First-principles data

| formula | space group | case | observed | method | remark | result |
|---|---|---|---|---|---|---|
| BaScLiTe3 | P21/m | - | - | DFT (PBEsol) | - | calculated energy gap 0.45 eV |
| He | P63/mmc | at 1.5 GPa | - | PBE0 | - | calculated minimum direct band gap 22.15 eV |
| TaRhNi4 | #216 | - | - | PET-OMat-S (machine-learned potential) | without LO-TO splitting | highest Γ-point phonon frequency 421 cm^-1 |
| Pb2AuCuS2F2 | #115 | - | - | HSE12 | - | calculated energy gap 2.08 eV |
| C4H12F4O2Se2Sn2 | #2 | at 1 GPa | - | rVV10 | - | calculated minimum direct band gap 3.713 eV |
| La4Y2Ge3Se3 | #8 | - | - | r2SCAN+D3(BJ)+SOC | - | D(E) averaged from about 0.4 eV below to about 0.4 eV above EF 0.308 states/eV per atom |
| AgAuS | #15 | - | - | rev-vdW-DF2 | - | direction-averaged hole mass mh (harmonic mean) 0.301 m₀ |
| NaBaAs | #189 | - | - | SevenNet-0 (machine-learned potential) | - | c44 14.68 GPa; Voigt-Reuss-Hill Poisson ratio ν_VRH 0.306; polycrystalline longitudinal sound velocity 3.125 km/s; transverse acoustic velocity vT in polycrystalline form 1.652 km/s; Debye temperature from elastic constants 174.8 K |
| La3ZnN | #123 | - | - | SevenNet-0 (machine-learned potential) | without LO-TO splitting | highest Γ-point phonon frequency 230 cm^-1 |
| TiTaCo3Ir | #160 | - | - | HSE06 hybrid DFT | doubtful: it includes the strain energy of another functional's geometry | formation enthalpy -0.36 eV atom⁻¹ |
| SnGeSe2 | #6 | -1.5% uniaxial strain parallel to [010] | - | DFT-LDA | - | CBM effective mass 0.34 m₀ |
| RuCuPtAl | #216 | - | - | SOGGA | doubtful | D(E) averaged from about 0.2 eV below to about 0.2 eV above EF 1.188 states/eV per atom; highest spin magnetic moment among all atomic sites 0.442 Bohr magnetons |
| NaCl3 | #166 | -0.5% uniaxial strain parallel to [1-100] | - | DFT (PBEsol) | doubtful | direction-averaged hole mass mh (harmonic mean) 2.340 m₀ |
| Rb6OSe2 | #164 | - | - | MVS | - | calculated minimum direct band gap 2.292 eV |
| Pd2Pt13 | #2 | - | - | PET-OMat-S (machine-learned potential) | - | G_VRH 40.64 GPa; VRH Young's modulus 115.3 GPa; Voigt-Reuss-Hill Poisson ratio ν_VRH 0.419; polycrystalline longitudinal sound velocity 3.857 km/s; transverse acoustic velocity vT in polycrystalline form 1.442 km/s; Debye temperature from elastic constants 195.1 K |
| SrIr2P2 | I4/mmm | +1.5% uniaxial strain along [110] | - | DFT (PBEsol) | - | D(E) averaged from about 0.2 eV below to about 0.2 eV above EF 0.386 states/eV per atom; energy difference ΔE with respect to the unstrained lattice 3.524 meV per atom; tension-positive uniaxial stress 3.991 GPa |
| cubic RbNiF3 | #221 | - | RbNiF3 (P63/mmc): volume 14.09 Å³/atom (diffraction) | r2SCAN meta-GGA | - | atomic volume 13.4 Å³ per atom |
| Ni4Ag | I4/m | - | - | SevenNet-l3i5 (machine-learned potential) | - | lowest zone-centre optic mode frequency (negative when imaginary) 147.2 cm^-1 |
| BaCrO4 | #88 | at 2.5 GPa | BaCrO4 (Pnma) at ambient pressure: volume 15.38 Å³/atom (diffraction) | CHGNet 0.3.0 (machine-learned potential) | - | atomic volume 15.8 Å³ per atom |
| O | #136 | - | - | SCAN+rVV10 | - | atomic volume 15.8 Å³ per atom |
| Pd4Cd3Al | #139 | - | - | r2SCAN+SOC | - | D(E) averaged from about 0.2 eV below to about 0.2 eV above EF 0.359 states/eV per atom |
| Cu3BrI2 | #44 | - | - | DFT (PBEsol) | - | lowest zone-centre optic mode frequency (negative when imaginary) 43.55 cm^-1 |
| Ag3AuIn8 | #72 | - | - | r2SCAN meta-GGA | - | formation enthalpy -0.08 eV atom⁻¹ |
| Cs2ZnCl3F2 | #38 | -0.5% uniaxial strain parallel to [010] | - | OFR2 | - | D(E) averaged from about 0.2 eV below to about 0.2 eV above EF 1.048 states/eV per atom |